Simulation summary

## Heusler InMnNi2
HSE06+D3 results
remark: D3 may have made this false
cell volume per atom: 13.7 A^3/atom
experimental value: volume 13.96 Å³/atom (diffraction)

## pyrochlore Y2Ti2O7 [Fd-3m]
MS2 results
polycrystalline shear modulus G: 109 GPa
polycrystalline Young's modulus E: 277 GPa
ν_iso: 0.270
C11: 356 GPa
C12: 123 GPa
C13: 123 GPa
experimental value: C11 329.5 GPa (single crystal, resonant ultrasound spectroscopy)

## hexagonal close-packed Tc
LAK results
cell volume per atom: 14.7 A^3/atom
experimental value: volume 14.30 Å³/atom (diffraction)

## N2OSi2 [Cmc2_1]
PBE0 results
calculated direct gap Eg^dir: 7.33 eV

## MAX-phase CGeV2
PBE+D3 results
lattice parameter along the a axis: 2.966 Å
lattice parameter c: 12.077 Å
experimental value: a = 3.003, c = 12.256 Å (powder XRD)

## B6Ca [Pm-3m]
optB88-vdW results
heat of formation: -0.45 eV per atom
experimental value: formation enthalpy -28.6 kcal/mol (298 K)

## Ce2O3 [P-3m1]
r2SCAN+D4 results
spin magnetic moment of Ce: 0.90 μ_B

## Ga5O12Y3 garnet
RPBE results
C33: 231 GPa
C44: 81.8 GPa
C66: 81.8 GPa
experimental value: C44 95.52 GPa (garnet, single crystal)

## PRbSe6 [Pca2_1], structure from r2SCAN with the rVV10 vdW correction
HSE06 with spin-orbit coupling results
calculated band gap Eg: 2.62 eV

## Ca2InNbO6 [P2_1/c]
r2SCANh results
calculated direct gap Eg^dir: 5.16 eV

## B6Eu [Pm-3m], single point on the r2SCAN geometry
HLE17 results
calculated band gap Eg: 0.00 eV

## rock salt CTi [Fm-3m]
BEEF-vdW results
C33: 517 GPa
C44: 168 GPa
C66: 168 GPa
experimental value: C44 175 GPa

## clausthalite (PbSe)
RPBE results
remark: of the electrons alone, at long wavelengths
index of refraction: 4.24
n_max − n_min: 0.000
experimental value: refractive index 4.75 (at 10000 nm, 300 K)

## orthorhombic CaCl2 [Pnnm]
PBE+D3 results
lattice parameter along the a axis: 6.148 Å
b lattice parameter: 6.453 Å
lattice parameter c: 4.133 Å
experimental value: a = 6.261, b = 6.429, c = 4.167 Å (298 K, X-ray powder diffraction, on the paper's own axes)

## AlO3Sc perovskite
rev-vdW-DF2 results
K0: 215 GPa
experimental value: bulk modulus 232 GPa (orthorhombic perovskite, 298 K)

## pyrite-type As2Pt
B3LYP results
Debye temperature θD: 374 K
experimental value: Debye temperature 325 K (approximate)

## chalcopyrite LiInTe2 [I-42d]
SCAN results
heat of formation: -0.71 eV per atom

## tetragonal BaO4W
DFT-LDA results
remark: the highest of several in any direction
LO(Γ) frequency: 901 cm⁻¹

## C40 TaSi2 [P6422], on the r2SCAN structure
RPA results
atomisation energy per atom: 6.10 eV per atom

## monoclinic Cu2GeS3 [Cc]
r2SCAN+rVV10 results
heat of formation: -0.41 eV per atom
experimental value: formation enthalpy -226 kJ/mol, or -0.39 eV/atom (298 K, EMF)

## Cl4CuRb2 [Cmce]
r²SCAN results
polycrystalline shear modulus G: 8.67 GPa
polycrystalline Young's modulus E: 22.4 GPa
ν_iso: 0.292
C11: 43.1 GPa
C12: 11.5 GPa
C13: 11.5 GPa

## cubic Laves phase Ni2Sc
HSE06+D3 results
magnetization M: 0.03 μ_B/atom

## As2EuIn2 [P6_3/mmc]
r2SCAN+D4 results
cell volume per atom: 27.5 A^3/atom
experimental value: volume 27.42 Å³/atom (90 K, diffraction)

## B2O10Pb4S [P2_1/c], single point on the r2SCAN geometry
B3LYP results
calculated band gap Eg: 4.66 eV
experimental value: band gap 4.03 eV (monoclinic)